Simulation summary

Compound  Space group  Theory  Theoretical minimum direct band gap [eV]  lab value
monoclinic CoLi5N3  C2/m, monoclinic  r²SCAN  0.57  -
tetragonal ordered In0.5Al0.5P  P-4m2, tetragonal  HSE06  2.47  In0.5Al0.5P (zincblende random alloy, F-43m): smallest direct gap = 2.6 eV (film, low-temperature optical absorption)
hexagonal strontium monoxide (SrO)  P6_3/mmc, hexagonal  HSE06  4.85  SrO (NaCl type, Fm-3m): smallest direct gap = 5.79 eV (single crystal, 2 K, direct gap at X point)
rhombohedral Ac6MoO12  R-3, rhombohedral  r²SCAN  2.66  -